Simulation summary

PET-OMat-S (machine-learned potential) run on tetragonal Be12Mn [I4/mmm, #139] finished: cell volume per atom = 8.1 Å^3/atom
r2SCAN run on trigonal CN3V4 [P3m1, #156] finished: density of electronic states g(E) within roughly 0.2 eV on either side of the Fermi level = 0.686 states/eV per atom
MACE-MPA-0 (machine-learned potential) run on rhombohedral Hf3O6Sr [R32, #155] finished: lowest optical phonon frequency at Γ (imaginary shown as negative) = -227.3 cm⁻¹
rev-vdW-DF2 run on orthorhombic As5B3In2 [Fmm2, #42], at 0.5 GPa (remark: doubtful) finished: density of electronic states g(E) within roughly 0.2 eV on either side of the Fermi level = 0.112 states/eV per atom
HSE06@PBE run on Cd4HgSe5 [I-4] finished: theoretical smallest direct gap = 1.055 eV
mBJ run on rhombohedral GeMg2O6W [R3, #146] (remark: doubtful) finished: CBM effective mass = 6.12 m₀
PET-OMAD-S (machine-learned potential) run on table salt (NaCl) finished: cell volume per atom = 22.1 Å^3/atom; vs expt.: volume 22.43 Å³/atom (298 K, diffraction)
LDA run on orthorhombic HfS4Sn [Cmmm, #65], +2% biaxial strain in the (001) plane, other dimensions held (remark: doubtful) finished: density of electronic states g(E) within roughly 0.2 eV on either side of the Fermi level = 0.118 states/eV per atom
MACE-MPA-0 (machine-learned potential) run on Ba3SeTe2 [P-6m2] finished: modulus of rigidity (Hill average) = 17.92 GPa, VRH-averaged elastic modulus E = 44.91 GPa, elastic constant C11 = 51.34 GPa, elastic constant C12 = 19.19 GPa, elastic constant C13 = 17.73 GPa, elastic constant C33 = 61.68 GPa
LDA run on In4GeO8 [C2/m] (remark: doubtful) finished: hole effective mass m_h* harmonically averaged over directions = 4.594 m₀
PBEsol run on cubic In4SSe3 [Pm-3m, #221], +3% uniaxial strain along [111], other dimensions held (remark: without LO-TO splitting) finished: highest Γ-point phonon frequency = 146 cm⁻¹
PBEsol run on rhombohedral AlBSb2 [R3m, #160] finished: cell volume per atom = 23.4 Å^3/atom
PBE+D3(BJ) run on 1T-PtSe2 [P-3m1], +1% biaxial strain in the (0001) plane (remark: without LO-TO splitting) finished: highest Γ-point phonon frequency = 214 cm⁻¹
PET-MAD-S 1.6 (machine-learned potential) run on orthorhombic CuGaSTe [Amm2, #38] finished: cell volume per atom = 23.0 Å^3/atom
PET-MAD-S 1.6 (machine-learned potential) run on orthorhombic Ge6Nb2W [C222, #21] finished: bulk modulus B = 145 GPa
r2SCAN+D3(BJ) run on W3NbS4Te4 [Pm], +1.2% biaxial strain in the (010) plane finished: density of electronic states g(E) within roughly 0.4 eV on either side of the Fermi level = 0.317 states/eV per atom, strain energy per atom = 1.770 meV/atom, ⟨σ_∥⟩ (tension positive) = 0.819 GPa
r2SCAN+rVV10 run on tetragonal GeSb2Se4 [I-4m2, #119] finished: theoretical bandgap energy = 0.00 eV
PBEsol run on monoclinic GeSb2SnTe5 [Cm, #8], +2% biaxial strain in the (010) plane (remark: doubtful) finished: strain energy per atom = 6.050 meV/atom
RPBE run on PbSiCSn, sheet (remark: doubtful) finished: electron work function = 4.08 eV
PBE+D3(BJ) run on hexagonal SSe3W2 [P-6m2, #187], -3% uniaxial strain along [11-20] finished: lattice constant c = 25.37 angstrom, crystal density = 9.357 g/cm³, mean nearest-neighbour distance = 2.480 angstrom, min. S–1NN distance = 2.404 angstrom, longest S–neighbour distance in the first coordination sphere = 2.426 angstrom, ⟨ε_⊥⟩ = 0.468 %
r2SCAN+D4 run on MgZn3O4 [Amm2], +1.5% uniaxial strain along [001] finished: theoretical smallest direct gap = 1.661 eV; vs expt.: MgZn3O4 (alloy, P63mc): band gap 3.83 eV (film, optical absorption)
PBEsol run on SnSb2O6 [R3], R3 order with 35% unlike pairs finished: ΔE relative to the R3 ordered structure (50% unlike pairs) = -2.749 meV/atom
WC run on trigonal CuO6Zn5 [P3m1, #156], +2.25% shear strain between [11-20] and [0001] finished: net magnetization = 0.00 μB per atom
PET-OMAD-S (machine-learned potential) run on monoclinic Hf3N5Ti2 [C2/m, #12] finished: cell volume per atom = 10.6 Å^3/atom